First-principles data

Compound; Space group; System; Method; Remark; Result; measured
tetragonal ordered In0.5Ga0.5S; I4/mcm, No. 140; -; PBEsol; -; formation energy -0.54 eV/atom; -
orthorhombic Y2Pt3ZnGa4; C222, No. 21; Cu at the Pt position (Cu_{Pt}) (4-fold site), 1 of 9 replaced; r2SCAN+rVV10; -; substitution energy 1.38 eV; -
monoclinic MnBiSe2I; C2/m, No. 12; -; PBEsol+DMFT; not the ground state; "largest lasting moment of a d shell in the paramagnet 4.841 μB; largest instantaneous moment of a d shell 4.857 μB"; -
TaW3S5Se3; Pm; neutral W vacancy (next to 2 S and 4 Se), 24-atom cell; LDA; doubtful: the average over energy may be far from the value at the Fermi level itself, and can even change the other way; density of states within about 0.4 eV of the Fermi level 0.161 states/eV per atom; -
AuSnSb; Pbca; -; r2SCAN; -; density of states within about 0.4 eV of the Fermi level 0.258 states/eV per atom; -
hexagonal Ti4AuZnC2; P-6m2, No. 187; -; r2SCAN; -; formation energy -0.71 eV/atom; -
SrCaGe; P4/nmm; (100) surface, 17.1 Å film; TASK; -; electron affinity 1.32 eV; -
tetragonal Li8N2Te; I41md, No. 109; -; r2SCAN; -; "lattice constant a 7.167 Å; lattice constant c 10.19 Å"; a = 7.217, c = 10.284 Å (powder, X-ray and neutron diffraction)
ScTaO4; P2/m; sheet, 3 layers; PBEsol; -; theoretical band gap 3.55 eV; -
trigonal Sc3AgAl3Ge2; P31m, No. 157; neutral Al monovacancy (V_{Al}), 27-site supercell; r2SCAN; -; density of states within about 0.4 eV of the Fermi level 0.463 states/eV per atom; -
orthorhombic FePt3Ni12; Fmmm, No. 69; Co at the Ni position (Co_{Ni}) (next to 8 Ni and 4 Pt), 1 of 24 replaced; PBEsol; -; "density of states within about 0.4 eV of the Fermi level 1.316 states/eV per atom; spin polarisation near the Fermi level -51.03 %; net spin moment of the cell 24.54 μB; largest spin moment on one atom 2.945 μB"; -
monoclinic Pd8Au2Te(1 0 0) surface; C2/m, No. 12; 13.7 Å thick film; HSE06; -; work function 5.06 eV; -
monoclinic ordered Li2ZnSi0.5Ge0.5S4; C2, No. 5; -; PBEsol; -; volume 19.4 Å³/atom; -
orthorhombic Mo4Al3SiGe4; Imm2, No. 44; -; PET-MAD-S 1.6 (machine-learned potential); -; volume 14.7 Å³/atom; -
triclinic InPS2Se2; P1, No. 1; Te at the S position (Te_{S}) (site 1 of 2), 1 of 12 replaced; HSE06; -; "theoretical widest gap near the Fermi level 2.717 eV; theoretical gap between filled and empty levels 2.717 eV"; -
orthorhombic BaAg2VS4; I222, No. 23; -; HSE06; -; net magnetic moment 0.13 μB/atom; -